First-principles data

When intermetallic MnFePtAl (F-43m) is calculated with SCAN, the magnetic moment is 1.01 μB/atom.

We ran DFT (PBE) on intermetallic TaCo2Al (P4/mmm) (spins ferromagnetic) and found that its magnetic moment is 0.41 μB/atom. Experimentally, TaCo2Al (Fm-3m) has a saturation moment per atom of 0.375 μB.

When the titanium chromium aluminum nitride Ti4CrAlN2 (P-6m2) (+1% uniaxial strain along [0001], other dimensions held) is calculated with DFT (r2SCAN), the magnetic moment is 0.36 μB/atom.

We ran DFT (PBE) on α-ferric oxide (R-3c) and found that its magnetic moment is 0.00 μB/atom. As measured, it has a saturation moment per atom of 0.002 μB (α (hematite), in a saturating field, along perpendicular to [111], weak ferromagnetic moment of canted antiferromagnet).

We ran MS2 on cubic chromium nitride (remark: not the ground state) and found that its magnetic moment is 1.39 μB/atom.

When intermetallic MnFe2Co2Ni7 (Pmmm) is calculated with WC, the magnetic moment is 1.34 μB/atom.

When intermetallic RuIrCo2 (C2/m) is calculated with DFT (PBE) (remark: doubtful), the magnetic moment is 0.63 μB/atom.

When a 2D slab of hafnium zirconium vanadium selenide HfZrVSe6 (+0.5% biaxial strain in its plane) is calculated with PW91, the magnetic moment is 0.21 μB/atom.

When ordered W0.5Mo0.5Co3 (P-6m2) is calculated with DFT (r2SCAN), the magnetic moment is 0.43 μB/atom.

When intermetallic YFe3 (R-3m) (+2% biaxial strain in the (0001) plane) is calculated with DFT (PBEsol), the magnetic moment is 1.27 μB/atom. As measured, unstrained YFe3 (R-3m) has a saturation moment per atom of 1.31 μB.

We ran PBE+U on EuGeN2 (Cmce) and found that its magnetic moment is 1.75 μB/atom.

We ran DFT (PBEsol) on intermetallic CoPd (R-3m) and found that its magnetic moment is 1.09 μB/atom. In experiments on CoPd (phase not stated), the saturation moment per atom is 1.16 μB.